First-principles data

r²SCAN gives PdNiSi [P4/nmm, no. 129] a volume of 12.6 Å³/atom.

HSE06 predicts that Sr2OTe [P4/nmm, no. 129] has a calculated band gap of 2.84 eV.

r²SCAN gives A-site-ordered perovskite Ru4Cu3SrO12 a largest atomic moment of 0.94 μB, a magnetisation of 0.28 T and a size of the spin polarisation at Fermi level of 100 %.

r²SCAN predicts that Ni2Sr3H9 [I4/mmm, no. 139] has a net moment of 0.00 μB/atom.

r²SCAN predicts that Fe8Zr3Mg [R3m, no. 160] has a density of 7.08 g/cm³, an energy above competing phases of 27 meV/atom, a cohesive energy of 4.80 eV/atom and a states at Fermi level of 0.49 per eV per atom.

r²SCAN gives the (110) facet of pentaborane(9) (B5H9) [I4mm, no. 107] a surface energy of 0.01 J/m2.

r²SCAN predicts that cobalt disilicide (CoSi2) [I4/mcm, no. 140] has a volume of 11.8 Å³/atom. Experimentally, CoSi2 (Fm-3m) has a volume of 12.87 Å³/atom (diffraction).

r2SCAN+rVV10 predicts that SnIn2S [I-42d, no. 122] has an energy of formation of -0.28 eV/atom.

derived from r2SCAN and from the RPA on formation and cohesion (on r2SCAN's orbitals) predicts that Sc2LiO3 [C2/m, no. 12] has a disagreement between the RPA's formation energy and the functional's of 0.03 eV per atom.

r²SCAN gives MoTa4C4 [I4/m, no. 87] an energy of formation of -0.62 eV/atom.

r2SCAN+U gives Cr2Li4Si3O10 [C2/c, no. 15] a shear modulus of 51 GPa and a Young's modulus of 126 GPa.

PBEsol+DMFT at 600 K with a fixed double counting, paramagnetic predicts that MnAlB4 [P6/mmm] (double counting: fixed, bands: pbesol, kelvin: 600) has a paramagnet's gap by DMFT of 0.0 eV, a paramagnet's largest lasting local moment along one axis by DMFT of 2.86 μB and a largest instantaneous local moment along one axis by DMFT of 3.23 μB.

the RPA on the volume (on r2SCAN's orbitals) gives Ni5B2 [C2/c, no. 15] a volume by the RPA of 9.34 Å³ per atom.

HSE06 gives Na2CoGaO4 [P21] a calculated band gap of 3.21 eV.

r²SCAN predicts that C15b Ni4MgY (remark: the magnetic order is undecided) has a largest atomic moment of 0.16 μB, a magnetisation of 0.07 T, a size of the spin polarisation at Fermi level of 26 % and a lead of parallel spins over the best other order of 1 meV per magnetic atom.

r²SCAN predicts that ScEuGe [I4/mmm, no. 139] has a bulk modulus of 51 GPa.

r²SCAN predicts that Nb2HfC3 [P-3m1, no. 164] has a shear strain at the peak stress of 20 % and an ideal shear strength of the (001) planes along a of 32.32 GPa.

r²SCAN gives the (001) facet of TiGeSb [P4/nmm, no. 129] a work function of 4.73 eV.

G0W0@r2SCAN (with r2SCAN's spin-orbit coupling added) predicts that ZnCd2Te2Se [P3m1, no. 156] has a calculated least direct gap by G0W0 with spin-orbit coupling of 1.30 eV and a calculated excess of the least direct gap over the band gap by G0W0 with spin-orbit coupling of 0.00 eV.

r²SCAN gives Cd2TiO4 [P4322] an energy of formation of -2.15 eV/atom.

r²SCAN gives the (101) surface of PbAlO(BO3) [Pnma] a surface energy of 0.78 J/m2.

AFQMC on cohesion (against r2SCAN) predicts that yttrium oxyselenide (Y2O2Se) [P-3m1, no. 164] has a correction by AFQMC to the cohesive energy of 0.11 eV per atom.

r²SCAN gives lead magnesium tungstate (Pb2MgWO6) [Fm-3m, no. 225] a volume of 12.7 Å³/atom. As measured, Pb2MgWO6 (Pnma) has a volume of 12.90 Å³/atom (diffraction).

r²SCAN predicts that MnP-type nickel germanide has a density of 8.20 g/cm³, an energy above competing phases of -38 meV/atom, a cohesive energy of 4.53 eV/atom and a states at Fermi level of 0.29 per eV per atom.